Computed values

Task: estimate the PET-MAD-S 1.6 (machine-learned potential) result for Mg4InSn (P4/mmm).
Answer: volume per atom 25.8 Å³ per atom

Q: What does r²SCANh give for RbLaSSe (R3m)?
A: The volume per atom is 32.5 Å³ per atom.

Task: estimate the DFT-PBEsol result for Ta4Nb4MnFe (Cmmm) (+2.4% axial strain in the [010] direction).
Answer: volume per atom 16.2 Å³ per atom

Q: What does DFT (LDA) give for InAl3Sb4 (Pmm2) (+1.6% uniaxial strain along [100])?
A: The volume per atom is 30.1 Å³ per atom.

Q: What does DFT (r2SCAN) give for BaZnGaSn2 (I-4m2)?
A: The volume per atom is 26.9 Å³ per atom.

Q: What does WC give for LaPdZnSi2 (I-4m2)?
A: The volume per atom is 17.8 Å³ per atom.

In the lab, unstrained LiSO3F (C2/m) shows a volume of 13.50 Å³/atom (diffraction).
Task: estimate the r²SCAN+D3(BJ) result for LiSO3F (C2/m) (biaxial ε_∥ = -0.75%, (001) plane).
Answer: volume per atom 12.2 Å³ per atom

Task: estimate the DFT-PBEsol result for LuCN2F (Cmcm).
Answer: volume per atom 11.1 Å³ per atom

Task: estimate the BEEF-vdW result for Mn2InC2 (Cmmm) (remark: not the ground state).
Answer: volume per atom 12.2 Å³ per atom

Q: What does DFT (r2SCAN) give for KLi2F3 (Immm)?
A: The volume per atom is 11.4 Å³ per atom.

Task: estimate the Stillinger-Weber (force field) result for Cd2Hg2SeTe3 (Pmm2).
Answer: volume per atom 32.3 Å³ per atom

Task: estimate the r²SCAN+D3(BJ) result for MoW3S4Se4 (P1).
Answer: volume per atom 19.3 Å³ per atom

Q: What does MS-B86bl give for TiSiO4 (I-4) (biaxial ε_∥ = +1.5%, (001) plane)?
A: The volume per atom is 21.0 Å³ per atom.

Q: What does DFT (r2SCAN) give for Cu2GaAlO4 (I-4)?
A: The volume per atom is 11.3 Å³ per atom.

Task: estimate the DFT (r2SCAN) result for Ag2Au2SnPbO4 (C2).
Answer: volume per atom 17.4 Å³ per atom

Task: estimate the OFR2 result for BaPt2As (I-42d) (-3% axial strain in the [110] direction).
Answer: volume per atom 26.9 Å³ per atom

When unstrained GaAs (F-43m) is measured, the volume is 22.59 Å³/atom (diffraction).
Task: estimate the DFT (r2SCAN) result for ZB GaAs (+1.2% axial strain in the [111] direction).
Answer: volume per atom 22.9 Å³ per atom

Task: estimate the MS2 result for half-Heusler TiCoAs (F-43m).
Answer: volume per atom 14.3 Å³ per atom

Task: estimate the DFT (r2SCAN) result for BaSrMg4Au2Ag2 (Amm2).
Answer: volume per atom 25.1 Å³ per atom

Task: estimate the HISS result for Hg3ZnS4 (Amm2) (under 2 GPa).
Answer: volume per atom 23.2 Å³ per atom

In experiments on LuNiSb (F-43m) at ambient pressure, the volume is 20.04 Å³/atom (diffraction).
Task: estimate the DFT (r2SCAN) result for half-Heusler LuNiSb (under 8 GPa).
Answer: volume per atom 18.8 Å³ per atom

Q: What does BLYP give for SrPd2As2 (I4/mmm)?
A: The volume per atom is 22.2 Å³ per atom.

Task: estimate the DFT (r2SCAN) result for GaAlAsSb (P3m1) (under 6 GPa).
Answer: volume per atom 23.8 Å³ per atom

Measurements on MgGeO3 (R-3) find a volume of 9.67 Å³/atom (diffraction).
Task: estimate the mBEEF result for ilmenite-type MgGeO3 (R-3) (remark: doubtful: the differences between the cells may be largely numerical noise or rounding).
Answer: volume per atom 9.7 Å³ per atom